SG4 gives MoRu3Si2 [P4/mmm] (remark: without LO-TO splitting) a highest optical phonon frequency at Γ of 432 cm-1.
PET-OMat-S (machine-learned potential) predicts that NiCo2Al3 [#123] (remark: without LO-TO splitting) has a highest optical phonon frequency at Γ of 364 cm-1.
DFT-PBEsol gives Hg3SSe2 [P3m1] (-1.6% uniaxial strain along [11-20]) (remark: without LO-TO splitting) a highest optical phonon frequency at Γ of 267 cm-1.
rVV10 gives Zr3PtSe8 [P-3m1] (remark: without LO-TO splitting) a highest optical phonon frequency at Γ of 248 cm-1.
DFT-r2SCAN gives Sr2IrH5 [#107] (+1.2% uniaxial strain along [001]) (remark: without LO-TO splitting) a highest optical phonon frequency at Γ of 1990 cm-1.
DFT-PBEsol predicts that MoAu3 [#166] (remark: without LO-TO splitting) has a highest optical phonon frequency at Γ of 202 cm-1.
PET-OMAD-S+D3(BJ) (machine-learned potential) predicts that ordered Cd0.4Hg0.6S0.4Te0.6 [#160] (remark: without LO-TO splitting) has a highest optical phonon frequency at Γ of 290 cm-1.
DFT-r2SCAN gives Hf3N2O3 [#63] (remark: without LO-TO splitting) a highest optical phonon frequency at Γ of 733 cm-1.
DFT-PBEsol gives CdHg2Zn3Se6 [#25] (remark: without LO-TO splitting) a highest optical phonon frequency at Γ of 221 cm-1.
DFT-r2SCAN predicts that NaH [#160] (remark: without LO-TO splitting) has a highest optical phonon frequency at Γ of 963 cm-1. When NaH (Fm-3m) is measured, the highest zone-centre phonon is 500.3 cm⁻¹ (powder, zone-centre TO phonon).
DFT-PBEsol gives TaWTiRu [#216] (remark: without LO-TO splitting) a highest optical phonon frequency at Γ of 290 cm-1.
r²SCAN+D3(BJ) predicts that ScBrI2 [#12] (at 1.5 GPa) (remark: without LO-TO splitting) has a highest optical phonon frequency at Γ of 273 cm-1.
DFT-HSE06 predicts that Cu3Au-type VPt3 (remark: without LO-TO splitting) has a highest optical phonon frequency at Γ of 201 cm-1.
PET-OMat-S (machine-learned potential) predicts that ZrNbSn2Sb2 [#99] (remark: without LO-TO splitting) has a highest optical phonon frequency at Γ of 208 cm-1.
DFT-HSE06 predicts that WRu3Al2 [#123] (-2% biaxial strain in the (100) plane) (remark: without LO-TO splitting) has a highest optical phonon frequency at Γ of 423 cm-1.
DFT-PBEsol predicts that ordered ZnSe0.25S0.5Te0.25 [#8] (+1.2% uniaxial strain along [100]) (remark: without LO-TO splitting) has a highest optical phonon frequency at Γ of 297 cm-1.
DFT-PBEsol predicts that YAlO3 [#156] (remark: without LO-TO splitting) has a highest optical phonon frequency at Γ of 734 cm-1.
DFT-HSE06 predicts that Ag3Tl2BiO6 [#12] (+0.8% biaxial strain in the (100) plane) (remark: without LO-TO splitting) has a highest optical phonon frequency at Γ of 546 cm-1.
DFT-r2SCAN gives HgHfPd [#129] (on the lattice of MgHfPd) (remark: without LO-TO splitting) a highest optical phonon frequency at Γ of 180 cm-1.
N12 predicts that ZnSc2InN [#123] (remark: without LO-TO splitting) has a highest optical phonon frequency at Γ of 400 cm-1.
SevenNet-0+D3(BJ) (machine-learned potential) gives RbBaCO3F [#187] (remark: without LO-TO splitting) a highest optical phonon frequency at Γ of 1382 cm-1.
DFT-PBEsol predicts that CaC2N2Se2 [#15] (remark: without LO-TO splitting) has a highest optical phonon frequency at Γ of 2021 cm-1.
DFT-HSE06 gives MgLa2VO6 [#148] (remark: without LO-TO splitting) a highest optical phonon frequency at Γ of 744 cm-1.
DFT-r2SCAN predicts that CaSn2Sb [#123] (-4.5% biaxial strain in the (001) plane) (remark: without LO-TO splitting) has a highest optical phonon frequency at Γ of 206 cm-1.